DFT-r2SCAN predicts that 4H-ZnS has a shear modulus of 35.6 GPa, a tensile modulus of 92.7 GPa, a Poisson's ratio of 0.30, a calculated density of 4.13 g cm⁻³, a modulus of hydrostatic compression of 78.4 GPa and a universal elastic anisotropy index of 0.18. When ZnS (F-43m) is measured, the Poisson's ratio is 0.318 (isotropic average of measured elastic constants). When ZnS (cubic, F-43m) is measured, the bulk modulus is 77.1 GPa. When ZnS (phase not stated) is measured, the Young's modulus is 75 GPa (polycrystal, CVD) and the density is 4.075 g/cm³. When ZnS (sphalerite, F-43m) is measured, the shear modulus is 32.3 GPa (isotropic polycrystal average).

DFT-r2SCAN gives Sn3Nb4 in I4/mmm a shear modulus of 72.3 GPa, a tensile modulus of 186 GPa, a Poisson's ratio of 0.29, a calculated density of 8.80 g cm⁻³, a modulus of hydrostatic compression of 146 GPa and a universal elastic anisotropy index of 0.23.

r²SCAN+rVV10 predicts that AgC3O2N4H3 in P-1 has a shear modulus of 10.7 GPa, a tensile modulus of 28.2 GPa, a Poisson's ratio of 0.31, a calculated density of 2.95 g cm⁻³, a modulus of hydrostatic compression of 20.0 GPa and a universal elastic anisotropy index of 4.0.

DFT-r2SCAN gives Ba5Si2N6 in P212121 a shear modulus of 26.0 GPa, a tensile modulus of 69.3 GPa, a Poisson's ratio of 0.33, a calculated density of 5.60 g cm⁻³, a modulus of hydrostatic compression of 67.2 GPa and a universal elastic anisotropy index of 0.15.

r²SCAN+U predicts that MnSeO4 in Pmn21 has a shear modulus of 31.7 GPa, a tensile modulus of 82.5 GPa, a Poisson's ratio of 0.30, a calculated density of 4.32 g cm⁻³, a modulus of hydrostatic compression of 67.9 GPa and a universal elastic anisotropy index of 0.17. In the lab, MnSeO4 (α, NiSO4 type, Cmcm) shows a density of 4.311 g/cm³ (X-ray density).

DFT-r2SCAN predicts that CdNaPO4 in Pnma has a shear modulus of 37.5 GPa, a tensile modulus of 98.5 GPa, a Poisson's ratio of 0.31, a calculated density of 4.29 g cm⁻³, a modulus of hydrostatic compression of 87.3 GPa and a universal elastic anisotropy index of 0.18.

r²SCAN+U gives VNbO4 in C2/c a shear modulus of 43.0 GPa, a tensile modulus of 120 GPa, a Poisson's ratio of 0.39, a calculated density of 5.65 g cm⁻³, a modulus of hydrostatic compression of 161 GPa and a universal elastic anisotropy index of 20.

DFT-r2SCAN predicts that ScSeS in C2/m has a shear modulus of 27.6 GPa, a tensile modulus of 69.1 GPa, a Poisson's ratio of 0.25, a calculated density of 3.80 g cm⁻³, a modulus of hydrostatic compression of 39.7 GPa and a universal elastic anisotropy index of 2.5.